When orthorhombic CrMgBO₄ (space group #62) is calculated with r²SCAN+U, the hole effective mass along [001] is 2.1 mₑ, the b-axis hole effective mass is 3.1 mₑ and the hole mass along the a-axis is 19 mₑ.
We ran r²SCAN on alpha-GaAsO₄ and found that its average Bader charge of Ga is 2.04 e, its average Bader charge of As is 2.91 e and its average Bader charge of O is -1.24 e.
When orthorhombic In₄Ir₂Y₅ (space group #55) is calculated with r²SCAN, the number of electrons in occupied 5p states per In atom is 2.2 and the centroid of the occupied In 5p PDOS (E_F = 0) is -2.18 eV.
When ScMg2Ge (space group P4/mmm) is calculated with r²SCAN, the enthalpy of formation is -0.4 eV/atom.
When tetragonal Pt₃Tc (space group #139) is calculated with r²SCAN, the reflectivity at 450 nm is 69 %, the reflectivity at 550 nm is 73 %, the reflectivity at 633 nm is 76 % and the reflectivity at 650 nm is 77 %.
We ran HSE06 on trigonal GaBiTeO₆ (space group #149) and found that its calculated minimum vertical gap between the valence and conduction bands is 3.75 eV, its bandgap calculated with spin–orbit coupling (SOC) is 2.98 eV and its calculated minimum direct band gap with spin-orbit coupling is 3.01 eV. As measured, it has a band gap of 3.49 eV (298 K, UV-vis diffuse reflectance).
When hexagonal ScYCSe (space group #186) is calculated with HSE06, the calculated band-gap energy is 0.3 eV.
When ThMn12-type Fe₁₂La is calculated with r²SCAN, the DOS(E_F) is 0.65 per eV per atom.
When orthorhombic Mn₅SrAs₃ (space group #63) is calculated with r²SCAN, the zz component of the Sr electric-field-gradient tensor in its principal axis system is -2.19 ×10²¹ V/m², the EFG asymmetry parameter η at the Sr site is 0.80, the absolute value of eQV_zz/h at the strontium nucleus is 16.1 MHz and the highest nuclear quadrupole resonance frequency of strontium is 2.55 MHz.
We ran r²SCAN on tetragonal Pd₉SrAs₂ (space group #141) and found that its ε_2^inter(0.5 eV) is 87, its ε_2^inter(0.75 eV) is 56, its ε_2^inter(1 eV) is 40, its ε_2^inter(1.25 eV) is 34, its ε_2^inter(1.5 eV) is 30 and its ε_2^inter(2 eV) is 22.
When monoclinic KRb₅H₆ (space group #12) is calculated with r²SCAN + SOC, the spin-orbit-induced spin splitting in the valence band is 0.00 meV, the linear-in-k valence-band spin-splitting parameter is 0.00 eV Å, the spin splitting of the conduction band is 0.00 meV and the k-linear conduction-band spin-splitting coefficient is 0.00 eV Å.
When orthorhombic SnNi₂Zr₂ (space group #65) is calculated with r²SCAN, the real part of the dielectric function at 633 nm is 8.5 and the optical dielectric constant (imaginary part, 633 nm) is 20.
When orthorhombic CuRh₃La₄ (space group #25) is calculated with r²SCAN, the ε_2^inter(3 eV) is 15 and the ε_2^inter(5 eV) is 8.0.
When LaMg2 (space group P63/mmc) is calculated with r²SCAN, the Drude plasma energy ħΩ_p is 2.43 eV, the rms electron group velocity at E_F is 2.56 ×10⁵ m/s, the ρ·λ is 24.7 ×10⁻¹⁶ Ω m², the smallest principal plasma frequency is 2.16 eV, the largest principal plasma frequency is 2.55 eV and the product of resistivity and electron mean free path along the most favourable axis is 23.5 ×10⁻¹⁶ Ω m².
When La2PtZn4Ge3 (space group P-4m2) is calculated with r²SCAN, the bare conduction-electron plasma energy E_p is 3.76 eV, the lowest bare plasma energy over all polarisations is 2.25 eV, the lowest volume plasmon energy E_p is 13.57 eV, the solar absorptivity of the opaque material is 45 %, the visible light transmittance of a 10 nm film is 19 % and the width of the photon-energy range with hyperbolic dispersion is 0.00 eV.
We ran r²SCAN+rVV10 on monoclinic RhCs₃Br₆ (space group #12) and found that its cell volume per atom is 38 A^3/atom.
When Y2Ag2In3 (space group C2/m) is calculated with r²SCAN, the Bader volume averaged over Y sites is 18.1 Å3, the Bader volume averaged over Ag sites is 25.2 Å3 and the Bader volume averaged over In sites is 25.8 Å3.
When rhombohedral Co₃CrZr₂ (space group #166) is calculated with r²SCAN, the absorption cross section per particle volume (C_abs/V) for a small sphere immersed in water, 400 to 700 nm is 11 μm²/μm³ and the absorption cross section per particle volume (C_abs/V) for a small sphere immersed in water, 700 to 1350 nm is 3.6 μm²/μm³.
When cubic HfInBa₂O₆ (space group #225) is calculated with HSE06, the calculated band gap in one spin channel is 6.52 eV.
When Cu14ZnSi (space group Amm2) is calculated with r²SCAN, the enthalpy of formation is 0.0 eV/atom.
We ran r²SCAN on NaAg2BiO4 (space group P4/nmm) and found that its Bader volume averaged over Na sites is 8.9 Å3, its Bader volume averaged over Ag sites is 18.1 Å3, its Bader volume averaged over Bi sites is 20.4 Å3 and its Bader volume averaged over O sites is 14.4 Å3.
We ran r²SCAN on monoclinic Sn₃GaSr (space group #12) and found that its DOS(E_F) is 0.39 per eV per atom.
We ran HSE06 on monoclinic TcK₂Br₄Cl₂ (space group #12) and found that its calculated minimum vertical gap between the valence and conduction bands is 2.77 eV.
When hexagonal ZnAuZr (space group #189) is calculated with r²SCAN, the cell volume per atom is 18 A^3/atom.
We ran r²SCAN+rVV10 shifted to the HSE06 gap on monoclinic GeP and found that its refractive index at 589 nm nearly normal to the bc plane is 3.90, its refractive index n along [010] at λ = 589 nm is 3.89 and its refractive index n for 589 nm light polarised at 4° to the c axis is 4.04.
We ran r²SCAN+rVV10 on orthorhombic Ba₂Sb₂S₅ (space group #46) and found that its Sb–S nearest-neighbor distance is 2.38 Å and its Ba–S nearest-neighbor distance is 3.06 Å.
We ran r²SCAN on tetragonal Ca₅SrBa₄ (space group #123) and found that its number of electrons in occupied 5p states per Ba atom is 6.0 and its centroid of the occupied Ba 5p PDOS (E_F = 0) is -14.43 eV.
When Pd7InBi2 (space group I4/mmm) is calculated with r²SCAN, the resistivity × MFP, worst axis is 24.1 ×10⁻¹⁶ Ω m².
When tetragonal InNi₂Ho₂ (space group #127) is calculated with r²SCAN, the cell volume per atom is 19 A^3/atom.
When orthorhombic ZnCoSc (space group #62) is calculated with r²SCAN, the Bader volume averaged over Sc sites is 11.3 Å3, the Bader volume averaged over Co sites is 18.7 Å3 and the Bader volume averaged over Zn sites is 16.3 Å3.
When monoclinic Ca₅Si₄ (space group #12) is calculated with r²SCAN, the enthalpy of formation is -0.6 eV/atom.
When monoclinic Bi₂NbZr₈ (space group #12) is calculated with r²SCAN, the Zr–Nb nearest-neighbor distance is 3.01 Å, the nearest-neighbour Zr–Zr distance is 3.01 Å and the Zr–Bi nearest-neighbor distance is 3.02 Å.